HSE06 hybrid DFT predicts that Zr3VO8 [Pm-3m] has a calculated bandgap energy of 0.00 eV.

GW (G0W0@PBE) predicts that perovskite KMgF₃ [Pm3̄m] has a calculated bandgap energy of 11.52 eV.

DFT-LDA predicts that ZrSnS₄ [P3̄m1] has a calculated bandgap energy of 0.69 eV.

GGA-PBEsol predicts that hexagonal BaTiS₃ [P6₃/mmc] (+1% uniaxial strain along [1-100]) has a calculated bandgap energy of 0.00 eV. Experiment gives unstrained BaTiS3 (P63/mmc) a band gap of 0.27 eV (lowest infrared absorption edge).

r2SCAN meta-GGA gives GaAlBN₃ [P3m1] (at 4 GPa) a calculated bandgap energy of 3.48 eV.

WC gives Al₂NP [P3m1] (-4.5% biaxial strain in the (0001) plane) a calculated bandgap energy of 0.00 eV.

r2SCAN+D3(BJ)-ATM predicts that LiSiNO [Pca21] (-2.4% uniaxial strain along [010]) has a calculated bandgap energy of 6.37 eV.

HSE06@PBE gives SbPO5 [Cc] a calculated bandgap energy of 3.08 eV.

HSE06@PBE gives MgZnO2 [P3m1] (-1.2% biaxial strain in the (0001) plane) a calculated bandgap energy of 3.10 eV. Experiment gives Mg0.5Zn0.5O (alloy) a band gap of 4.5 eV (film).

PBEsol+D3 gives GeSi5N8 [Pm] (-3% biaxial strain in the (010) plane) a calculated bandgap energy of 3.57 eV.

GGA-PBEsol gives TiSi2-type RuAl₂ (remark: doubtful: the gap is so narrow that the bands may be crossed or inverted) a calculated bandgap energy of 0.06 eV. When it is measured, the band gap is 0.3 eV (polycrystal, 95% dense, Arrhenius fit of resistivity above 500 K).

GLLB-SC gives HfZrO₄ [Pc] (-1.6% biaxial strain in the (001) plane) a calculated bandgap energy of 7.25 eV.